Task: estimate the PBEsol+D3(BJ) result for ordered Ga₀.₂₅Al₀.₇₅N in Pm.
Answer: calculated smallest direct gap 3.515 eV
In the lab, Ga0.25Al0.75N (alloy, wurtzite, P63mc) shows a band gap of 5.25 eV (film, 300 K, deep-UV photoluminescence).

Q: What does rVV10 give for F2 O1 Te1 in Pca2₁ (remark: without LO-TO splitting)?
A: The ω_max(Γ) is 690 cm^-1.

Q: What does r2SCAN give for tialite (aluminium titanate)?
A: The lowest ω_opt(Γ) (< 0 if imaginary) is 166.6 cm^-1, the average lattice thermal conductivity at room temperature is 12.84 W m⁻¹ K⁻¹ and the mean phonon thermal conductivity κph at room temperature, excluding phonon-isotope scattering is 12.88 W m⁻¹ K⁻¹.
Measurements on it find a thermal conductivity of 2 W/(m K) (orthorhombic, ceramic, 293 K).

Task: estimate the r2SCAN result for BeMg3SeTe3 in Cm (remark: without LO-TO splitting).
Answer: ω_max(Γ) 418 cm^-1